{"compound": "MnPdPtNi", "space_group": "Pmmm", "method": "DFT-PBE", "average band velocity magnitude at E_F [10⁵ m/s]": 3.537, "largest on-site spin moment [Bohr magnetons]": 3.636}
{"compound": "rhombohedral CoVN2", "space_group": "R-3m", "method": "MACE-MPA-0 (machine-learned potential)", "heat of formation [eV atom⁻¹]": -0.3}
{"compound": "trigonal IrPd2NiSi2", "space_group": "P3m1", "method": "PET-OMat-S (machine-learned potential)", "cell volume per atom [A^3/atom]": 14}
{"compound": "orthorhombic Ag2NiSn", "space_group": "Pmm2", "method": "SevenNet-0 (machine-learned potential)", "B_0 [GPa]": 63}
{"compound": "monoclinic SrLaMn4O7", "space_group": "P21", "method": "PBE+U", "calculated lowest unoccupied minus highest occupied band energy on the Brillouin-zone sampling grid (can exceed the band gap, 0 if smaller than 0.1 eV) [eV]": 0.62}
{"compound": "rutile WO2", "space_group": "P42/mnm", "expt.": "WO2 (P21/c): formation enthalpy -563 kJ/mol (298 K)", "method": "PW91", "remark": "doubtful: it includes the strain energy of another functional's geometry", "heat of formation [eV atom⁻¹]": -2.0}
{"compound": "orthorhombic HgMg3S2Se2", "space_group": "Pmm2", "method": "PET-MAD-S 1.6+D3(BJ) (machine-learned potential)", "B_0 [GPa]": 53}
{"compound": "tetragonal Ni2NF", "space_group": "P-4m2", "method": "DFT (LDA)", "cell volume per atom [A^3/atom]": 10}
{"compound": "tetragonal SrFe2ZrO6", "space_group": "P4/mmm", "method": "DFT (LDA)", "remark": "doubtful: it includes the strain energy of another functional's geometry", "heat of formation [eV atom⁻¹]": -2.4}
{"compound": "γ-InSe", "space_group": "R3m", "system": "+3% uniaxial strain along [0001], other dimensions held", "expt.": "unstrained InSe (rhombohedral, R3m): band gap 1.32 eV (indirect)", "method": "PBE0@PBE", "calculated VBM–CBM gap [eV]": 1.4}
{"compound": "monoclinic Y2GeSiO7", "space_group": "Cm", "method": "MACE-MPA-0 (machine-learned potential)", "heat of formation [eV atom⁻¹]": -3.1}
{"compound": "AlSb", "system": "under biaxial strain of +2% in the (001) plane", "expt.": "unstrained AlSb (F-43m): volume 28.86 Å³/atom (diffraction)", "method": "PET-MAD-S 1.6 (machine-learned potential)", "cell volume per atom [A^3/atom]": 30}
{"compound": "InSb", "expt.": "Knoop hardness 2.2 GPa (sphalerite, 25 g load), longitudinal speed of sound 3.66 km/s (298 K), transverse speed of sound 1.91 km/s (293 K), Debye temperature 200 K (zincblende, from elastic constants)", "method": "PBEsol+D3(BJ)", "hardness (Vickers, empirical estimate) [GPa]": 3.068, "polycrystalline P-wave velocity [km/s]": 3.566, "v_t (polycrystal) [km/s]": 1.860, "Debye temperature derived from elastic moduli [K]": 192.3}
{"compound": "tetragonal Ba2TiRuO6", "space_group": "P4/mmm", "method": "DFT-PBE", "density [g/cm³]": 6.581, "mean nearest-neighbour distance [Å]": 2.172, "lattice parameter a [Å]": 4.019, "lattice parameter c [Å]": 8.118, "shortest interatomic distance involving Ru [Å]": 2.009}
{"compound": "trigonal WTaN2", "space_group": "P-3m1", "method": "DFT-PBE", "D(E) averaged from about 0.2 eV below to about 0.2 eV above E_F [states/eV per atom]": 0.413, "average band velocity magnitude at E_F [10⁵ m/s]": 5.897}
{"compound": "cinnabar-type HgSe", "space_group": "P3221", "expt.": "HgSe (F-43m): band gap 0.0 eV (zero-gap material)", "method": "GW (G0W0@PBE)", "calculated minimum direct band gap [eV]": 1.147}
{"compound": "CsAuSe", "space_group": "Cmcm", "method": "DFT (r2SCAN)", "lowest Γ-point phonon frequency excluding acoustic modes (imaginary reported as negative) [cm⁻¹]": 12.66}
{"compound": "tetragonal GeSb2Se2Te2", "space_group": "I-4m2", "method": "DFT-PBE", "heat of formation [eV atom⁻¹]": -0.1}
{"compound": "rhombohedral graphite (C)", "space_group": "R-3m", "system": "input structure in space group C2/m", "method": "r²SCAN+rVV10", "total-energy difference E − E_P63/mmc [meV/atom]": 0.22}
{"compound": "marcasite-type RuSb2", "system": "under biaxial strain of +2% in the (001) plane", "method": "PET-OMat-S+D3(BJ) (machine-learned potential)", "strain energy [meV/atom]": 16.58, "direction-averaged in-plane stress σ_ip (positive for tension) [GPa]": 5.987}
{"compound": "trigonal Hf2V", "space_group": "P-3m1", "system": "under biaxial strain of +2% in the (0001) plane", "method": "DFT-PBE", "D(E) averaged from about 0.2 eV below to about 0.2 eV above E_F [states/eV per atom]": 1.046, "strain energy [meV/atom]": 8.736, "direction-averaged in-plane stress σ_ip (positive for tension) [GPa]": 3.574}
{"compound": "trigonal CaCd2As2", "space_group": "P-3m1", "method": "GW (G0W0@PBE)", "calculated VBM–CBM gap [eV]": 0.6}
{"compound": "rhombohedral PbSi4C2Ge3", "space_group": "R3m", "system": "under biaxial strain of -1.2% in the (0001) plane", "method": "rev-vdW-DF2", "lattice parameter a [Å]": 3.268, "lattice parameter c [Å]": 55.82, "density [g/cm³]": 5.419, "mean nearest-neighbour distance [Å]": 2.160, "shortest Pb–neighbor distance in the first coordination shell [Å]": 2.560, "maximum first-shell bond length around lead [Å]": 2.560}
{"compound": "trigonal BaSrCd4As4", "space_group": "P-3m1", "system": "at 1 GPa", "method": "PET-OMat-S+D3(BJ) (machine-learned potential)", "cell volume per atom [A^3/atom]": 26}